Calculated properties

## Pt2Zr2SeS7, 2D sheet
WC results
remark: doubtful
IP: 6.2 eV

## AlSc3N4 [R-3m], (11-20)-oriented surface, 7.8 Å film
DFT-PBE results
IP: 3.3 eV

## GaAlO3 [R3c], (11-20) surface, 4.9 Å film
HSE06@PBE results
IP: 8.1 eV

## ZnHgSTe [P3m1], (11-20) surface, 6.5 Å film
DFT-r2SCAN results
IP: 5.8 eV

## anhydrite (CaSO4) [Cmcm], (100) surface, 7.0 Å film
DFT-PBEsol results
IP: 7.5 eV

## W2S3Se [Pm], 2D sheet, 1 layer
vdW-DF results
remark: doubtful
IP: 6.0 eV

## cadmium monoxide [F-43m], (110)-oriented surface, 7.2 Å film
DFT-HSE06 results
IP: 6.6 eV

## Na5Cl3Br2 [C2/m], (001) surface, 12.8 Å film
HSE06@PBE results
IP: 7.5 eV

## trisilicon tetranitride, (0001)-cut slab, about 7 Å thick
DFT-PBEsol results
IP: 5.8 eV

## CsCl-type potassium iodide, (110)-oriented surface, 15.4 Å film
PBEsol+D3 results
IP: 5.1 eV
observed: KI (Fm-3m): ionisation energy = 7.3 eV (photoemission threshold)

## Al2AsSb [R3m], (11-20)-oriented surface, 14.6 Å film
DFT-PBEsol results
IP: 4.9 eV

## MgGePAs [R3m], (11-20) surface, 8.0 Å film
PBE+D3 results
IP: 4.9 eV

## GaIn3Te4 [I-42m], (100)-oriented surface, 8.3 Å film
DFT-PBE results
IP: 5.1 eV

## ZnBa3P2S [P4/mmm], (110)-oriented surface, 9.9 Å film
DFT-PBEsol results
IP: 2.8 eV

## gallium monoarsenide, (110)-cut slab, about 8 Å thick, with Sb for the outermost As
DFT-PBE results
IP: 4.3 eV

## SnPS3, sheet
DFT-PBE results
IP: 5.8 eV

## Bi4Te3Se3, neutral Te_Se defect (3-fold site) in a sheet, 20-atom cell
PBE+D3(BJ) results
remark: doubtful
IP: 5.6 eV

## Al2GeSiO7 [Cm], (010) surface, 3.9 Å film
WC results
IP: 5.7 eV

## rhombohedral Sb2Se3 [R-3m], sheet, 3 layers
r²SCAN+rVV10 results
IP: 5.2 eV
observed: Sb2Se3 (orthorhombic, Pbnm setting, Pnma): ionisation energy = 5.13 eV ((100) face, XPS valence band edge and secondary electron cut-off)

## InSbSeTe2 [R3m], 2D sheet, 2 layers
optB86b-vdW results
remark: doubtful
IP: 5.4 eV

## GeBi2Te4 [R-3m], 2D sheet, 2 layers
r²SCAN+rVV10 results
IP: 5.0 eV

## LiBiCl4 [C2/m], sheet, 1 layer
PBEsol+D3(BJ) results
IP: 7.4 eV

## cadmium dichloride [R-3m], 2D sheet, 2 layers
PBEsol+D3(BJ) results
IP: 7.9 eV

## CdZn3S4 [P3m1], (11-20) surface, 7.8 Å film
PBE+D3(BJ) results
IP: 6.1 eV

## gray antimony (Sb), (0001)-oriented surface, 3.7 Å film
PBE+D3(BJ) results
IP: 5.1 eV

## anatase HfO2 [I41/amd], (001) surface, 5.2 Å film
DFT-PBEsol results
IP: 5.9 eV

## GaInPAs [R3m], (11-20)-oriented surface, 8.3 Å film
HSE06@PBE results
IP: 5.5 eV

## scheelite lanthanum orthoniobate, (001)-oriented surface, 5.9 Å film
DFT-PBEsol results
IP: 6.8 eV

## rutile-type magnesium dihydride, (100)-oriented surface, 11.2 Å film
DFT-HSE06 results
IP: 6.8 eV

## lead(II) oxalate [P-1], 2D sheet, 1 layer
LAK results
IP: 6.1 eV

## Ga2InPAs2 [Imm2], (100)-oriented surface, 6.1 Å film
DFT-r2SCAN results
IP: 5.4 eV

## Li2O [Fm-3m], (110) surface, 11.5 Å film
PBE+D3(BJ) results
IP: 4.9 eV